In the lab, BaMgSi (P4/nmm) shows a volume of 27.88 Å³/atom (diffraction). When BaMgSi (P4/nmm, tetragonal) is calculated with DFT (r2SCAN), the atomic volume is 28.4 Å3/atom.

When Bi2TeO4Br2 (Imm2, orthorhombic) is calculated with r²SCAN+rVV10, the atomic volume is 18.4 Å3/atom.

When PdH2 (Fm-3m) is calculated with DFT (r2SCAN), the atomic volume is 7.3 Å3/atom.

When MoO3·H2O (C2, monoclinic) is calculated with DFT-PBEsol, the atomic volume is 10.7 Å3/atom.

We ran r²SCAN+rVV10 on AgLuS2 (I41md) and found that its atomic volume is 20.7 Å3/atom.

When Li2WO3(TeO3) (P21/c) is measured, the volume is 12.21 Å³/atom (293 K, diffraction). We ran r²SCAN+rVV10 on Li2WO3(TeO3) (R3, rhombohedral) and found that its atomic volume is 11.6 Å3/atom.

When KPt5(CN)11 (C2, monoclinic) is calculated with DFT (r2SCAN), the atomic volume is 18.4 Å3/atom.

When Ti(SCN)2Cl2 (P-1, triclinic) is calculated with r²SCAN+D4, the atomic volume is 20.3 Å3/atom.

We ran rev-vdW-DF2 on WB2Se3S (Cm, monoclinic) and found that its atomic volume is 17.9 Å3/atom.

When Rb2PbHgBr6 (Fm-3m, cubic) is calculated with r²SCAN+rVV10, the atomic volume is 36.8 Å3/atom.

We ran hybrid DFT (HSE06) on Rb2NaInF6 (Fm-3m, cubic) and found that its atomic volume is 16.7 Å3/atom.

When ScTi2Pt (P42/mmc) is calculated with DFT (r2SCAN), the atomic volume is 17.2 Å3/atom.

We ran DFT (r2SCAN) on Ir3Be2Si (P-3m1, trigonal) and found that its atomic volume is 11.5 Å3/atom.

We ran hybrid DFT (HSE06) on SrAuH (P4/nmm) and found that its atomic volume is 20.7 Å3/atom.

We ran DFT (r2SCAN) on Hf4Nb3Pt (P4/mmm) and found that its atomic volume is 19.3 Å3/atom.

We ran hybrid DFT (HSE06) on Hf5O7F6 (Pmma, orthorhombic) and found that its atomic volume is 13.7 Å3/atom.

We ran r²SCAN+rVV10 on CaGa2As2 (P6_3/mmc, hexagonal) and found that its atomic volume is 22.6 Å3/atom.

As measured, CaTa2O6 (Pnma) has a volume of 12.41 Å³/atom (diffraction). When CaTa2O6 (P-31m) is calculated with hybrid DFT (HSE06), the atomic volume is 13.4 Å3/atom.

Measurements on KHgAs (P63/mmc) find a volume of 29.24 Å³/atom (diffraction). We ran r²SCAN+rVV10 on KHgAs (Cmcm) and found that its atomic volume is 31.2 Å3/atom.

When Sc2InN (P6_3/mmc, hexagonal) is calculated with r²SCAN+rVV10, the atomic volume is 17.0 Å3/atom.

When Ag3PS4 (Pmn21) is measured, the volume is 21.32 Å³/atom (diffraction). When silver tetrathiophosphate (Cm, monoclinic) is calculated with DFT (r2SCAN), the atomic volume is 21.5 Å3/atom.

We ran DFT-PBE on MgZnSn (F-43m, cubic) and found that its atomic volume is 22.5 Å3/atom.

We ran DFT-PBE on PdAu3Hg2Tl (R-3m) and found that its atomic volume is 21.5 Å3/atom.

When RuIr (P-6m2, hexagonal) is calculated with DFT (r2SCAN), the atomic volume is 13.8 Å3/atom.

When ScCr2Ga (Fm-3m) is calculated with HSE06+D3, the atomic volume is 15.8 Å3/atom.

We ran DFT (r2SCAN) on Ca2PtO4 (Cmmm, orthorhombic) and found that its atomic volume is 14.4 Å3/atom.

When Re2Al3Ge (P4mm, tetragonal) is calculated with DFT-PBE, the atomic volume is 14.6 Å3/atom.

When NaTa(BO3)2 (R-3, rhombohedral) is calculated with DFT (r2SCAN), the atomic volume is 10.9 Å3/atom.

When Mg5HfAl2B4 (P-6m2, hexagonal) is calculated with DFT-PBEsol, the atomic volume is 15.1 Å3/atom.

When MnIrAl2 (I4/mmm, tetragonal) is calculated with DFT (r2SCAN), the atomic volume is 13.7 Å3/atom.

We ran DFT (r2SCAN) on HT-TiPtGe and found that its atomic volume is 15.6 Å3/atom.

We ran DFT (r2SCAN) on ScRhSb (Pnma, orthorhombic) and found that its atomic volume is 19.2 Å3/atom.